DFT results

- Bi2ZnB2O7 (Pba2): HSE06+D3 calculated Eg (direct) 3.95 eV
- Cs₃Cu₂I₅ (Pnma): HSE06 calculated Eg (direct) 3.71 eV [lab value: optical gap 4.1 eV (300 K, lowest peak of the photoluminescence excitation spectrum)]
- La₂O₆S (C2/c): optB86b-vdW calculated Eg (direct) 4.88 eV [lab value: band gap 5.3 eV (monoclinic)]
- pyrite-type OsS₂: r2SCAN+rVV10 calculated Eg (direct) 0.42 eV